Computed values

crystal  symmetry  case  functional  remark  result  lab value
GaAl2Se3  C2/m  -  SevenNet-0+D3(BJ) (machine-learned potential)  -  volume 24.2 Å³/atom  -
NbRh  Pmma, orthorhombic  Ti at the Nb position (site 2 of 2), 1 in 12  r2SCAN  doubtful: the cells may differ in a second way, such as a distortion that only some of them made, so their differences needn't come from the stated change  lattice constant a 13.61 Å; lattice constant b 2.914 Å; lattice constant c 4.733 Å  -
Al2As2InN  I-4m2, tetragonal  neutral As monovacancy, 30-atom cell  HSE06  -  calculated widest gap near the Fermi level 0.538 eV; calculated gap between filled and empty levels 0.538 eV; net spin moment of the cell 1 μB; largest spin moment on one atom 0.048 μB  -
AlCTa2 MAX phase  -  Fe at the Al position, 1 in 8  PBEsol  -  substitution energy 1.50 eV  -
Hf2SnS3Se3  P3m1  In substituting for Sn, 1 in 4  rMS-RPBEl  -  calculated widest gap near the Fermi level 0.597 eV; calculated gap between filled and empty levels 0.000 eV  -
Al5Ga3P8  R3m, rhombohedral  neutral Ga monovacancy (site 3 of 3), 48-atom cell  r2SCAN  doubtful: the moment doesn't fit the electron count, so bands are partly filled on this k-mesh  calculated widest gap near the Fermi level 1.139 eV; calculated gap between filled and empty levels 0.000 eV  -
Ir3MoO8  R-3, rhombohedral  neutral O monovacancy (next to 3 Ir), 24-atom cell  TM  -  density of states within about 0.4 eV of the Fermi level 0.346 states/eV per atom  -
Rh7V3  -  (100)-oriented slab, about 13 Å thick ({110} on the underlying cubic axes)  r2SCAN  -  calculated band gap 0.00 eV  -
Ti3Zr2C2N3  C2/m  (100) surface, 13.5 Å film  PBEsol  -  density of states within about 0.2 eV of the Fermi level 0.371 states/eV per atom  -
AgIn4Ni  P4/mmm, tetragonal  neutral Ni monovacancy, 24-atom cell, from the pure elements  r2SCAN  -  formation energy 0.75 eV  -
Pb2SSe  Cm, monoclinic  -  PBEsol  -  formation energy -0.55 eV/atom  -
CaIn3  P6_3/mmc, hexagonal  -  LDA  -  density of states within about 0.4 eV of the Fermi level 0.524 states/eV per atom  -
AgS4YZr  Imma, orthorhombic  As at the S position (next to 1 Ag, 2 Y and 1 Zr), 1 in 16  AM05  doubtful: it includes the strain energy of another functional's geometry  substitution energy 2.90 eV  -
HSSc  P-6m2, hexagonal  (11-20) slab, 3.5 Å film  LDA  doubtful: the gap is so narrow that the bands may be crossed or inverted  calculated smallest direct gap 0.144 eV  -
HLiPd  P4/mmm, tetragonal  -  r2SCAN+SOC  doubtful: it includes the strain energy of another functional's geometry  formation energy -0.40 eV/atom  -
MgRh2  P6_3/mmc, hexagonal  -  PBEsol  -  lowest optical phonon at the zone centre (negative if imaginary) 64.79 cm⁻¹  -
HgC4N2H4Br2  C2/m, monoclinic  -  PBEsol  -  volume 14.5 Å³/atom  volume = 14.24 Å³/atom (100 K, diffraction)
Pd2Au2Al  I4/mmm  In substituting for Al, 1 in 5  SOGGA  -  substitution energy 1.31 eV  -
Pd7AlGe2  I4/mmm  As substituting for Ge, 1 in 6  r2SCAN  -  density of states within about 0.4 eV of the Fermi level 0.310 states/eV per atom  -
Pb3Cd5S6Te2  Cm  As substituting for S (site 2 of 6), 1 in 12  AM05  doubtful: it includes the strain energy of another functional's geometry  substitution energy 1.81 eV  -
AuPdSn2Sr  P4/nmm, tetragonal  (100) slab, 9.3 Å film  r2SCAN  -  mean distance to the nearest neighbour 2.813 Å; distance between the film's outermost nuclei 7.778 Å; shortest distance between two atoms 2.639 Å  -
UTcC2  Pnma  (001) surface, 5.5 Å film  HSE06  doubtful: it includes the strain energy of another functional's geometry  surface energy 2.88 J/m2  -
β-tungsten trioxide  Pbcn, orthorhombic  vanadium at the W position, 1 in 8  HSE06  doubtful  net spin moment of the cell 0.000 μB; largest spin moment on one atom 0.004 μB  -
Al4IrRh  C2/m, monoclinic  (010) slab, 5.4 Å film  r2SCAN+SOC  doubtful: it includes the strain energy of another functional's geometry  surface energy 2.36 J/m2  -
AgGeSc  P-62m, hexagonal  -  SevenNet-l3i5 (machine-learned potential)  -  formation energy -0.58 eV/atom  -
AlAs8Ga3In4  Pm, monoclinic  neutral Ga monovacancy (site 1 of 3), 32-atom cell, from the pure elements  PBEsol  -  formation energy 3.03 eV  -
Al5Rh4Ta  P4/mmm, tetragonal  (110) slab, 6.2 Å film  r2SCAN  -  work function 4.65 eV  -
La3Ni7Pd2  C2/m, monoclinic  Au at the Pd position, 1 in 6  PET-OMat-S (machine-learned potential)  -  substitution energy 0.07 eV  -
Ni2Pd  Immm, orthorhombic  (100) slab, 3.9 Å film  PBEsol  -  work function 4.68 eV  -
AlC3Hf4  P6_3/mmc, hexagonal  neutral interstitial H atom, 48-atom cell, from the pure elements  MACE-MPA-0 (machine-learned potential)  -  formation energy -0.09 eV  -
BaPd2PSb  Fmmm  S substituting for P, 1 in 6  LDA  -  density of states within about 0.4 eV of the Fermi level 0.440 states/eV per atom  -
InMn2Rh3  P4/mmm, tetragonal  -  v2-sregTM  -  calculated band gap 0.00 eV  -